Mg3AlHfTi3N8 (R-3m, No. 166) / r²SCAN / calculated VBM–CBM gap: 0.00 eV
Y2Ir3Ge5 (P4mm, No. 99) / r²SCAN, with independent particles / film extinction coefficient at 193 nm: 2.20 / refractive index n of the film at 193 nm: 1.78 / thickness giving an optical density (OD) of 3 at a wavelength of 193 nm: 49 nm
BeGeN2 (Pna21, No. 33), temperature: 300 / r²SCAN / lattice contribution to the c-axis thermal conductivity at 300 K from Boltzmann transport theory at the r2SCAN level: 68.81 W/m·K
LaTiN2 (Pnma) / r²SCAN / magnetic moment per atom: 0.00 μ_B/atom
Ba2GdSbO6 (Fm-3m, No. 225) / HSE06 / calculated min. direct gap: 5.63 eV [lab value: band gap = 4.46 eV (UV-Vis reflectance)]
LiIn2S4 (Fd-3m, No. 227) / r²SCAN+rVV10 / compression modulus: 54 GPa
NiPdO3 (R-3, No. 148), temperature: 300 / r²SCAN / relative weight of four-phonon processes in the scattering of heat-conducting phonons at 300 K (r2SCAN Boltzmann transport): 2.9 % / MFP below which phonons contribute 50% of κ_lat at 300 K (r²SCAN, BTE): 100.1 nm / r2SCAN gain in phonon thermal conductivity at 300 K with all elements monoisotopic: 3.0 %
SbO2 (Fd-3m, No. 227) / G₀W₀@r²SCAN / G0W0 band narrowing at the Fermi level (r2SCAN starting point): -3 % / G0W0 occupied bandwidth (r2SCAN starting point): 11.65 eV / G_0W_0(r²SCAN) QP spectral weight Z at the Fermi energy: 0.55
ordered Cs0.5K0.5I (R-3m, No. 166) / HSE06 / calculated min. direct gap: 4.94 eV
CoRu3B6 (P3m1, No. 156) / GGA-PBEsol / compression modulus: 314 GPa
Ag2HgBr4 (Cmmm, No. 65) / HSE06 / calculated min. direct gap: 1.79 eV
BaMgBi2 (103) surface (I4/mmm, No. 139) / r²SCAN+rVV10 / surface formation energy: 0.58 J/m2